Simulation summary

Task: estimate the r²SCAN result for the (30$\bar{2}$) face of triphosphorus pentanitride [P2$_{1}$/c, no. 14].
Answer: E$_{surf}$ 1.00 J/m2

When Fe0.60Ni0.40 (alloy, Fm-3m) is measured, the bulk modulus is 129 GPa (paramagnetic-state modulus).
Task: estimate the GGA-PBEsol result for Fe3Ni2 [C2/m].
Answer: incompressibility 203 GPa

Q: What does r²SCAN give for NaZnFeO3 [Cc]?
A: The density is 4.13 g/cc, the energy relative to the most stable decomposition products is 38 meV per atom and the cohesion energy is 4.33 eV per atom.

Q: What does r²SCAN give for Be$_{2}$Zn$_{3}$O$_{5}$ [C2, no. 5]?
A: The cell volume per atom is 9.5 Å³ per atom.

Q: What does r²SCAN+rVV10 give for Si$_{3}$O$_{4}$N$_{2}$H$_{2}$ [I$\bar{4}$2d, no. 122]?
A: The density is 2.30 g/cc, the energy relative to the most stable decomposition products is 37 meV per atom and the cohesion energy is 5.65 eV per atom.

Q: What does PET-MAD, harmonic, on a structure that the potential relaxed and DFT didn't give for Pb$_{5}$O$_{4}$ [P4/nmm, no. 129]?
A: The lowest Γ-point optical phonon frequency from a machine-learned potential (negative if imaginary) is 1 cm⁻¹, the MLIP highest zone-center phonon frequency without the non-analytical correction is 510 cm⁻¹, the lowest cell-doubling zone-boundary phonon frequency (MLIP, imaginary modes shown as negative) is -25 cm⁻¹, the largest imaginary phonon frequency from a machine-learning potential (given as negative, 0 if none) is -25 cm⁻¹ and the MLIP maximum phonon frequency is 510 cm⁻¹.

Q: What does r²SCAN give for Cu4MgO3 [P2]?
A: The cell volume per atom is 12.7 Å³ per atom.

Q: What does HSE06+D3 give for Ir$_{2}$CoS$_{5}$ [C2/c, no. 15] (remark: the magnetic order is undecided)?
A: The largest atomic magnetic moment is 1.11 μ_B, the μ$_{0M}$ is 0.09 T and the energy change from FM to the most stable non-FM ordering is -1 meV per magnetic atom.

Q: What does r²SCAN give for spinel manganese chromite?
A: The formation energy from the elements is -2.35 eV per atom.

Q: What does r²SCAN+rVV10 give for MoSnHfTe$_{6}$ [P3, no. 143]?
A: The cell volume per atom is 30.8 Å³ per atom.

Q: What does r²SCAN+rVV10 give for TaOI$_{2}$Br [Cm, no. 8]?
A: The formation energy from the elements is -1.38 eV per atom.

Task: estimate the r²SCAN+rVV10 result for AlCaC$_{2}$ [P$\bar{1}$, no. 2].
Answer: formation energy from the elements -0.26 eV per atom

Q: What does r²SCAN give for PtMn$_{2}$ [I4$_{1}$/amd, no. 141]?
A: The modulus of rigidity is 77 GPa and the Young's modulus of elasticity is 195 GPa.

Q: What does r²SCAN+rVV10 give for WCu3As4 [Cm]?
A: The net magnetic moment μ is 0.00 μB per atom.

Q: What does r²SCAN give for AlCoNa$_{2}$O$_{4}$ [P2/m, no. 10]?
A: The cell volume per atom is 9.3 Å³ per atom.

Q: What does r²SCAN give for Cs2SrSnI6 [P63/mmc]?
A: The formation energy from the elements is -1.39 eV per atom.

Task: estimate the r²SCAN result for the (0001) face of L11 CuPt.
Answer: E$_{surf}$ 1.71 J/m2

Experiment gives CrSi2 (P6222) a formation enthalpy of -23.1 kcal/mol (298 K).
Q: What does GGA-PBEsol give for chromium disilicide [I4/mmm, no. 139]?
A: The formation energy from the elements is -0.48 eV per atom.

Task: estimate the r²SCAN result for nickel(II) sulfide [Fm$\bar{3}$m, no. 225].
Answer: modulus of rigidity 71 GPa and Young's modulus of elasticity 175 GPa

Task: estimate the r²SCAN result for Ba2Ca3O5 [R-3m].
Answer: density 4.85 g/cc, energy relative to the most stable decomposition products 69 meV per atom and cohesion energy 5.42 eV per atom

Q: What does r²SCAN+rVV10 give for BiSc3Te6 [P21/m]?
A: The cell volume per atom is 31.7 Å³ per atom.

In the lab, ZrO2 (monoclinic, P21/c) shows a highest zone-centre phonon of 753 cm⁻¹ (powder, Raman spectroscopy).
Q: What does r²SCAN, harmonic give for cotunnite-type zirconia?
A: The lowest zone-center optical phonon frequency from r2SCAN (imaginary modes shown as negative) is 112 cm⁻¹, the max. phonon frequency at q = 0 (r2SCAN, without NAC) is 691 cm⁻¹, the minimum r2SCAN phonon frequency at cell-doubling zone-boundary points (negative if imaginary) is 74 cm⁻¹, the frequency of the leading phonon instability in r²SCAN (negative, 0 if no mode is unstable) is 0 cm⁻¹, the maximum phonon energy ħω_max (r²SCAN) is 714 cm⁻¹ and the average phonon frequency ⟨ω⟩ calculated with r2SCAN is 384 cm⁻¹.

Task: estimate the r²SCAN result for Ga$_{3}$Ni$_{2}$Mn [P$\bar{3}$m1, no. 164].
Answer: formation energy from the elements -0.27 eV per atom

Q: What does r²SCAN give for Be$_{32}$V$_{2}$Ta$_{7}$Mg$_{2}$C$_{26}$ [R3m, no. 160]?
A: The net magnetic moment μ is 0.00 μB per atom.